Q: What does rev-vdW-DF2 give for MgYIr₂Ga₂ (space group P-3m1, no. 164)?
A: The cell volume per atom is 17.6 Å3/atom.

Q: What does AM05 give for MgFeF₆ (space group R-3, no. 148) (remark: doubtful)?
A: The cell volume per atom is 11.6 Å3/atom.

Q: What does r2SCAN give for Ba₂Ca₆ZnAg₃ (space group I4mm, no. 107)?
A: The cell volume per atom is 33.5 Å3/atom.

Q: What does BEEF-vdW give for Ru3AgNi2 (space group P3m1)?
A: The cell volume per atom is 13.8 Å3/atom.

Task: estimate the PBEsol result for FrScTe₂ (space group P6₃/mmc, no. 194).
Answer: cell volume per atom 35.2 Å3/atom

Task: estimate the PET-MAD-S 1.6 (machine-learned potential) result for CaPd₂Au₄ (space group I4/mmm, no. 139).
Answer: cell volume per atom 18.7 Å3/atom

Q: What does PBEsol give for PdSe₂ (palladium diselenide) (space group Pbca, no. 61) (-2% [100] uniaxial strain)?
A: The cell volume per atom is 19.3 Å3/atom.
Experiment gives unstrained PdSe2 (Pbca) a volume of 21.20 Å³/atom (diffraction).

Task: estimate the LDA result for SrCaYAgSe4 (space group P2/m).
Answer: cell volume per atom 24.5 Å3/atom

Task: estimate the HSE06 result for δ′-niobium(III) nitride (space group P6₃/mmc, no. 194) (-0.8% [0001] uniaxial strain).
Answer: cell volume per atom 10.4 Å3/atom
Experimentally, unstrained NbN (P63/mmc) has a volume of 10.55 Å³/atom (diffraction).

Task: estimate the PBEsol result for Sc₆O (space group P-31m, no. 162) (-4.5% [0001] uniaxial strain).
Answer: cell volume per atom 19.6 Å3/atom

Task: estimate the vdW-DF2 result for PtNiB2 (space group Pmn21).
Answer: cell volume per atom 10.9 Å3/atom

Task: estimate the HSE06 result for MoWO₆ (space group P4/n, no. 85).
Answer: cell volume per atom 13.8 Å3/atom

Task: estimate the r2SCAN+D3(BJ) result for Hf₂VW (space group Fm-3m, no. 225).
Answer: cell volume per atom 18.2 Å3/atom

Task: estimate the PET-OMat-S (machine-learned potential) result for FeCoNiZnN (space group Pmmm, no. 47).
Answer: cell volume per atom 10.7 Å3/atom

Task: estimate the HISS result for GeSb₃ (space group R-3m, no. 166).
Answer: cell volume per atom 28.6 Å3/atom

Task: estimate the MACE-MPA-0 (machine-learned potential) result for KNbO3 (space group Amm2) (-2.4% biaxial strain in the (001) plane).
Answer: cell volume per atom 13.3 Å3/atom
In experiments on unstrained KNbO3 (Amm2), the volume is 12.94 Å³/atom (diffraction).